compound  symmetry  system  observed  theory  remark  result
tetragonal Sc4TiN5  I4/m, #87  (3 1 0) facet  -  DFT-PBEsol  -  workfunction 2.8 eV
Fe3Ir8  C2/m  -  -  DFT-r2SCAN  -  mass per unit volume 18.77 g cm⁻³; E_hull (compound itself excluded from the hull) 27 meV/atom; crystal binding energy relative to isolated atoms 6.55 eV per atom; total density of states (TDOS) at EF 0.68 per eV per atom
orthorhombic W2Si  Fddd, #70  -  -  optB86b-vdW  -  mass per unit volume 15.11 g cm⁻³; E_hull (compound itself excluded from the hull) 35 meV/atom; total density of states (TDOS) at EF 0.43 per eV per atom
rhombohedral Mg2AlCr3S8  R-3m, #166  (01-12) facet  -  DFT-r2SCAN  -  ionization potential 5.9 eV
tetragonal SmCo9Si4  I4/mcm, #140  -  -  r2SCAN+DMFT at 600 K with a fixed double counting, paramagnetic, from the conductivity under 0.5 eV  -  effective plasma frequency ωp from the DMFT optical spectral weight below 0.5 eV 4.20 eV
rhombohedral Li2Sr2Mg15  R-3m, #166  -  -  r2SCAN, for the best-conducting or the mean polarisation  -  lowest plasmon energy (best-conducting or mean polarization) 10.04 eV
monoclinic AuI2  C2/m, #12  -  -  the Boltzmann equation for a metal (on r2SCAN's electron-phonon coupling, with PBEsol's spin-orbit correction)  relaxed again to a volume 8% larger than its try's  electronic mean free path ℓ at T = 300 K from r²SCAN, with any spin–orbit coupling correction included 2.5 nm; phonon-limited electrical resistivity at 300 K (r2SCAN, including any spin-orbit correction) 102.40 μΩ·cm
trigonal In2Ga4O9  P-3c1, #165  -  -  Boltzmann equation in r2SCAN  -  Wigner coherence term as a fraction of the total lattice thermal conductivity at 300 K (r2SCAN, Boltzmann transport) 9.97 %; mean fractional phonon linewidth at T = 300 K from r²SCAN Boltzmann transport calculations 2.33 %
alpha-ZrSi  Pnma, #62  -  density = 5.66 g/cm³ (FeB type)  DFT-r2SCAN  -  mass per unit volume 5.61 g cm⁻³; E_hull (compound itself excluded from the hull) -102 meV/atom; crystal binding energy relative to isolated atoms 6.16 eV per atom; total density of states (TDOS) at EF 0.22 per eV per atom
Sr2IrAl  R3m  -  -  rev-vdW-DF2  -  magnetization M 0.0 μB/atom
rhombohedral Ba4PtO6  R-3c, #167  -  -  r2SCAN0  without LO-TO splitting  highest-frequency Γ mode without LO–TO splitting 550 cm⁻¹
trigonal VCrAlC  P-3m1, #164  -  -  DFT-r2SCAN  -  maximum on-site magnetic moment 1.33 Bohr magnetons; net magnetization 0.00 T; modulus of the electron spin polarization P(EF) 0.00 %; energy of the lowest non-ferromagnetic order relative to the ferromagnetic state -73 meV per magnetic atom
perovskite LaWN3  -  -  smallest direct gap = 2.2 eV (powder)  HSE06+D3  -  calculated smallest direct gap 2.17 eV; mass per unit volume 9.74 g cm⁻³; E_hull (compound itself excluded from the hull) -97 meV/atom
tetragonal ordered Cd0.75Zn0.25Se  I-42m, #121  -  -  DFT-r2SCAN  -  volume per atom 27 Å3/atom
Zn2TeS  R3m  -  -  r2SCAN+rVV10  -  magnetization M 0.0 μB/atom
rhombohedral LuCuO2  R-3m, #166  element: Cu  -  harmonic phonons in HSE06 (as a correction to r2SCAN's)  -  one-dimensional root-mean-square displacement of copper at 0 K (HSE06) 0.0482 Å; one-dimensional root-mean-square displacement of copper at 298 K (HSE06) 0.104 Å